With PBEsol, we obtain for Cd3Mg3Se2Te4 (space group #156) (ε_biax = -1% in the (0001) plane) an E_strained − E_unstrained of 1.369 meV per atom and an avg. in-plane stress (+ = tension) of -0.706 GPa. With HSE06, we obtain for La2Sn2Te (space group R-3m) a computed energy band gap of 0.00 eV. With HSE06, we obtain for Ba2Fe2Rh2SbAs3 (space group C2) a computed energy band gap of 0.00 eV. Calculations on Zr6C (space group #162) with BEEF-vdW yield an atomic volume of 21.2 Å³ per atom. Calculations on Sc2SeTe2 (space group #166) (strained +2.25% in shear between [1-100] and [11-20]) with optB86b-vdW yield a DOS within ~0.2 eV of E_F of 0.080 states/eV per atom, an E_strained − E_unstrained of 1.350 meV per atom and a shear stress of 0.716 GPa. With HSE06, we obtain for potassium peroxide (space group #187) a computed energy band gap of 3.65 eV. Experiment gives Co (P63/mmc) an ordered moment of 1.71 μB (powder, for Co). Calculations on Co (space group R-3m) with HSE06 (remark: doubtful: the run may have ended in a false, metastable or unconverged electronic or spin state) yield a DOS within ~0.2 eV of E_F of 0.347 states/eV per atom, a spin polarization ratio near the Fermi energy of -34.57 % and a maximum site-projected spin moment of 2.177 μ_B. Calculations on Pb2HgCl4 (space group #12) with rev-vdW-DF2 yield an E_form of -1.07 eV per atom. Calculations on ordered Mn2Ga0.5Al0.5 (space group #65) with HSEsol yield a lowest Γ-point phonon frequency excluding acoustic modes (imaginary reported as negative) of -424.6 1/cm. When unstrained SiC (6-layer polytype, P63mc) is measured, the volume is 10.36 Å³/atom (diffraction). Calculations on 6H-silicon carbide (space group #186) (ε_biax = +0.5% in the (10-10) plane) with r2SCAN+D4 yield an atomic volume of 10.3 Å³ per atom. With r2SCAN, we obtain for GaB3Sb3As (space group #25) an atomic volume of 19.2 Å³ per atom. With PET-OMAD-S (machine-learned potential), we obtain for BaSrPd2Al4 (space group Amm2) (remark: without LO-TO splitting) a highest phonon wavenumber at q = 0 (without LO–TO splitting) of 312 1/cm. Calculations on Zr2O (space group #162) with r2SCAN+D3(BJ) yield a computed energy band gap of 0.00 eV. Experiment gives Ir (fcc, Fm-3m) a bulk modulus of 383 GPa (powder, 300 K, diamond-anvil cell x-ray diffraction). With PBEsol, we obtain for hcp Ir (space group P63/mmc) a bulk modulus K of 388 GPa. Calculations on ZrCoNiZn (space group F-43m) (+1% uniaxial strain along [111]) with PET-OMat-S (machine-learned potential) yield an atomic volume of 14.1 Å³ per atom. With PBEsol, we obtain for AgYSrSeTe2 (space group #63) (remark: doubtful) a ⟨ε_∞⟩ of 9.439 and a n_avg (long-wavelength limit, mean over directions) of 3.072. In the lab, Pd2Si (P-62m) shows a formation enthalpy of -240 kJ/mol (298 K). With optB86b-vdW, we obtain for palladosilicide (palladium silicide) (remark: doubtful: it includes the strain energy of another functional's geometry) an E_form of -0.67 eV per atom. Calculations on cesium lead iodide (space group #140) with DD-r2SCANH yield a computed direct band gap of 2.734 eV. Calculations on Cu2Pb3Se2Te3 (space group R3m) with r2SCAN+rVV10 yield a computed energy band gap of 0.00 eV. Calculations on SnTiMg2 (space group #123) with PBEsol yield a lowest Γ-point phonon frequency excluding acoustic modes (imaginary reported as negative) of 160.8 1/cm, an ab-plane electron-phonon resistivity at 300 K of 17.29 μΩ·cm, a c-axis electron-phonon resistivity at 300 K of 19.49 μΩ·cm, an e-ph coupling constant of 0.236 and an electron mean free path at 300 K of 9.733 nm. Calculations on Heusler SnPd2Hf (space group #225) (ε_biax = -1.6% in the (001) plane) with BEEF-vdW yield a DOS within ~0.2 eV of E_F of 0.405 states/eV per atom, a ⟨v_F⟩ of 5.055 10⁵ m/s, an E_strained − E_unstrained of -0.874 meV per atom and an avg. in-plane stress (+ = tension) of 0.341 GPa. Calculations on SnHf2Sb3 (space group #115) with N12 yield an atomic volume of 22.5 Å³ per atom. With r2SCAN, we obtain for ordered Mg0.8Zn0.2S0.4Te0.4Se0.2 (space group #8) an E_form of -1.23 eV per atom. Calculations on SnSrBaS4 (space group #40) with BEEF-vdW yield an E_form of -1.55 eV per atom. Calculations on La2Pt2Al (space group Immm) (on the lattice of La2Ni2Al) with HSE06 yield a computed energy band gap of 0.00 eV. With LDA, we obtain for CuNbAl2 (space group P4/mmm) (on the lattice of TiNbAl2) a computed energy band gap of 0.00 eV. Calculations on W4Nb2TaMo (space group #12) with PBEsol yield a bulk modulus K of 268 GPa. Calculations on NiCoO2 (space group R-3m) (+3.6% biaxial strain in the (0001) plane, other dimensions held) with MACE-MPA-0 (machine-learned potential) yield a lowest Γ-point phonon frequency excluding acoustic modes (imaginary reported as negative) of 129.4 1/cm. With PBEsol, we obtain for CuIr2Ba (space group #160) a bulk modulus K of 100 GPa. Calculations on Zn2ScY (space group #225) with vdW-DF3-opt2 yield a computed energy band gap of 0.00 eV. Calculations on Zn2CaAs2 (space group #164) (ε_biax = -1% in the (0001) plane) with r2SCAN yield a computed direct band gap of 1.066 eV. Calculations on AlZn2Mo (space group #123) with HSE06 yield a lowest Γ-point phonon frequency excluding acoustic modes (imaginary reported as negative) of 170.3 1/cm.